| crystal | space group | case | theory | remark | result | experiment |
|---|---|---|---|---|---|---|
| MgSr2Ge2O7 | P-421m | - | r2SCAN+rVV10 | - | magnetic moment 0.00 μ_B/atom | - |
| TlZr3N2 | P63/mmc | - | the Boltzmann equation for a metal (r2SCAN, scaled by Ziman's formula, with PBEsol's spin-orbit correction) | - | ρph(77 K) from Ziman's resistivity formula 11.94 μΩ cm | - |
| half-Heusler CoNbSb | F-43m | - | r2SCAN | - | formation energy per atom -0.19 eV/atom | - |
| La2SeS2(0001) slab | P-3m1 | - | r2SCAN+rVV10 | - | specific surface energy 0.58 J/m^2 | - |
| CuPt-ordered Ga2AsP | - | - | r2SCAN | - | compression modulus 80 GPa | - |
| fluoborite (Mg3BO3F3) | - | - | r2SCAN | - | magnetic moment 0.00 μ_B/atom | - |
| K2Si4O9 | P-1 | - | r2SCAN | - | formation energy per atom -2.86 eV/atom | formation enthalpy = -2.982 eV/atom (triclinic, 298 K) |
| PbIn2Te | I-42d | - | r2SCAN+rVV10 | without scattering by electrons; metallic, and in good metals electrons carry most of the heat; the lattice part leaves out scattering by electrons, so may be too high | lattice thermal conductivity κa at 300 K from r2SCAN BTE calculations 1.25 W/(m·K); phonon thermal conductivity along b at 300 K from r²SCAN Boltzmann transport calculations 1.25 W/(m·K); lattice thermal conductivity along the c axis at 300 K (BTE, r2SCAN) 1.05 W/(m·K); κL (avg., isotopically pure, 300 K, r2SCAN-BTE) 1.19 W/(m·K); largest principal value of the r2SCAN BTE lattice thermal conductivity tensor at 300 K 1.25 W/(m·K) | - |
| WMgSr2O6 | C2/m | - | r2SCAN | - | magnetic moment 0.00 μ_B/atom | - |
| Ga2Zn3CdAg2S8 | P-4 | temperature: 300 | r2SCAN+rVV10 | - | largest principal value of the r2SCAN BTE lattice thermal conductivity tensor at 300 K 3.36 W/(m·K); κL (avg., isotopically pure, 300 K, r2SCAN-BTE) 3.08 W/(m·K); 4-phonon to total scattering rate ratio for heat-carrying modes (phonon BTE, r2SCAN, 300 K) 21.9 %; phonon mean-free-path at a normalised accumulated thermal conductivity of 0.5 at 300 K (Peierls–Boltzmann equation, r²SCAN) 78.4 nm; lattice thermal conductivity κa at 300 K from r2SCAN BTE calculations 3.36 W/(m·K); phonon thermal conductivity along b at 300 K from r²SCAN Boltzmann transport calculations 3.36 W/(m·K) | - |
| YSiB | P-6m2 | - | r2SCAN | - | rms group velocity of electrons at the Fermi energy 7.08 10⁵ m/s; plasma frequency along the a axis 3.70 eV; b-axis plasma frequency 3.70 eV; c-axis plasma frequency 3.59 eV | - |
| Zn3Au2Y | P6/mmm | - | r2SCAN | - | formation energy per atom -0.54 eV/atom | - |
| TiHfB4 | P6/mmm | - | r2SCAN, for the best-conducting or the mean polarisation | above a zero of ε1 at 0.72 eV that is too damped to count | lowest plasmon energy for the electric field along the most conductive direction or averaged over directions 22.78 eV | - |
| spinel Rh2MgO4 | Fd-3m | - | r2SCAN+U | - | calculated electronic band gap 1.59 eV | - |
| ZnCaTeS | R3m | - | HSE06 | - | calculated electronic band gap 2.57 eV | - |
| FeBi3O7 | P21 | - | r2SCAN+U | - | calculated smallest direct gap 0.80 eV | - |
| MoMn2B4 | Immm | - | r2SCAN | - | a* minus b* in the CIE L*a*b* colour space -1.7 | - |
| Zn4RhNi3 | Pmmm | - | r2SCAN | - | crystallographic density Dx 9.31 g/cm3; energy relative to competing phases 3 meV per atom; cohesive energy (E_coh) 3.47 eV/atom; N(EF) 0.26 per eV per atom | - |
| Ni4Fe5 | I4/mmm | - | r2SCAN | - | modulus of rigidity (G) 60 GPa; Young's modulus of elasticity 164 GPa | - |
| ZnHf2O5 | Cmcm | - | HSE06 | - | magnetic moment 0.00 μ_B/atom | - |
| HfRh3 | Pm-3m | - | r2SCAN | - | crystallographic density Dx 13.47 g/cm3; energy relative to competing phases -94 meV per atom; cohesive energy (E_coh) 6.45 eV/atom; N(EF) 0.80 per eV per atom | - |
| Ti4La4BaO15 | P3c1 | - | HSE06 | - | calculated electronic band gap 4.63 eV | Ti4La4BaO15 (P-3c1): band gap = 3.85 eV (powder, diffuse reflectance onset) |
| ScMn2O5 | Cmcm | - | r2SCAN, with independent particles | - | optical constant k of the film at 193 nm 1.26; refractive index n of the film at 193 nm 1.96; thickness for OD 3 at 193 nm 84 nm | - |
| wurtzite-derived Zn2PN3 | - | - | HSE06 | - | calculated smallest direct gap 4.85 eV | - |